DFT results

According to DFT-LDA, rhombohedral AgInAsI (R3m, No. 160) (-3% biaxial strain in the (11-20) plane) (remark: doubtful: the gap is so narrow that the bands may be crossed or inverted) has a calculated band gap of 0.0 eV.
At the DFT (PBEsol) level, Sc2AlGaSiO8 (Cm) (+2% biaxial strain in the (010) plane) shows a hole mass (harmonic mean over directions) of 2.104 m_e, an energy relative to the unstrained cell of 8.406 meV/atom and a mean in-plane stress, positive in tension of 6.270 GPa.
According to MACE-MPA-0 (machine-learned potential), NbFeSb (F-43m) has a lowest optical phonon at the zone centre (negative if imaginary) of 180.7 cm⁻¹.
According to DFT (PBEsol), rhombohedral La2RuAlO6 (R-3, No. 148) (-1.5% uniaxial strain along [0001], other dimensions held) has a net magnetic moment of 0.1 μB per atom.
At the DFT (PBEsol) level, tetragonal BaSrZr2O6 (P4/mmm, No. 123) (+3.6% biaxial strain in the (001) plane, other dimensions held) shows a mean electron effective mass of 0.52 electron masses.
At the HSE06 hybrid DFT level, diamond-structure elemental silicon (at 1.5 GPa) shows a calculated smallest direct gap of 3.393 eV. When Si (Fd-3m) at ambient pressure is measured, the smallest direct gap is 3.4 eV (298 K, at Γ).
According to DFT (PBE), hexagonal TaMoCo6 (P-6m2, No. 187) (-2.25% biaxial strain in the (0001) plane, other dimensions held) has a density of states within about 0.2 eV of the Fermi level of 0.919 states/eV per atom.
According to CHGNet 0.3.0 (machine-learned potential), monoclinic WGeSiO6 (P2, No. 3) (remark: doubtful: it relaxed to a cell whose proportions differ from the given one's by over 8%) has a lowest optical phonon at the zone centre (negative if imaginary) of -67.87 cm⁻¹.
At the PET-MAD-S 1.6 (machine-learned potential) level, orthorhombic Hf2ZrRuN4 (Pmmm, No. 47) (-0.8% biaxial strain in the (001) plane) shows a volume of 11 Å³ per atom.
According to DFT (PBEsol), cubic Pd3Rh (Pm-3m, No. 221) has a calculated band gap of 0.0 eV.
At the DFT (PBE) level, cubic NaLaHfPbO6 (F-43m, No. 216) (remark: doubtful) shows a hole mass (harmonic mean over directions) of 1.531 m_e.
According to DFT (PBE), hexagonal Fe2SnGe (P-6m2, No. 187) has a density of states within about 0.4 eV of the Fermi level of 0.791 states/eV per atom, a spin polarisation near the Fermi level of -38.69 % and a largest spin moment on one atom of 1.586 μB.
At the DFT (PBEsol) level, AlGaN2 (Cm) shows a volume of 11 Å³ per atom.
At the MACE-MPA-0 (machine-learned potential) level, tetragonal TiHfC2 (P4/mmm, No. 123) shows a bulk modulus of 245 GPa.
At the r2SCAN meta-GGA level, rhombohedral Li4Mn3O8 (R-3m, No. 166) shows a largest spin moment on one atom of 2.900 μB.
According to SevenNet-0 (machine-learned potential), L12 MnNi3 has a volume of 11 Å³ per atom. In experiments on it, the volume is 11.60 Å³/atom (diffraction).
At the DFT-LDA level, orthorhombic strontium titanium oxide (SrTiO3) (Amm2, No. 38) (+1.6% uniaxial strain along [100]) (remark: doubtful: the cell may not be fully relaxed) shows a calculated smallest direct gap of 2.159 eV. As measured, unstrained SrTiO3 (cubic perovskite) has a smallest direct gap of 3.75 eV (Γ-Γ).
According to PBE+D3(BJ), Hf2ZrS6 (C2/m) (+3% biaxial strain in the (001) plane) (remark: doubtful) has a mean electron effective mass of 0.78 electron masses.
At the DFT (PBEsol) level, a sheet of AsSbSTe2 (remark: doubtful) shows an electron affinity of 4.9 eV.
At the DFT (PBEsol) level, trigonal ReRu (P3m1, No. 156) (+1.5% biaxial strain in the (0001) plane) shows a lattice constant a of 2.767 Å, a lattice constant c of 21.46 Å, a density of 16.77 g/cm³, a mean distance to the nearest neighbour of 2.659 Å, a shortest distance from Re to its first shell of neighbours of 2.637 Å and a longest distance from Re to its first shell of neighbours of 2.767 Å.
According to GFN1-xTB (tight binding), hexagonal tungsten disulphide (WS2) (P63/mmc, No. 194) (-1.2% biaxial strain in the (0001) plane) has a volume of 17 Å³ per atom. Measurements on unstrained WS2 (P63/mmc) find a volume of 17.68 Å³/atom (diffraction).
According to DFT (PBEsol), Ba2SnPbO6 (P4/mmm) (at 10 GPa) has a change in volume of -6.362 %.
At the PET-OMat-S (machine-learned potential) level, rhombohedral Sc7GaN8 (R-3m, No. 166) shows a lowest optical phonon at the zone centre (negative if imaginary) of 70.34 cm⁻¹.
At the GLLB-SC level, CdZn3S2Se2 (P3m1) (-2.4% biaxial strain in the (0001) plane) shows a mean electron effective mass of 0.14 electron masses.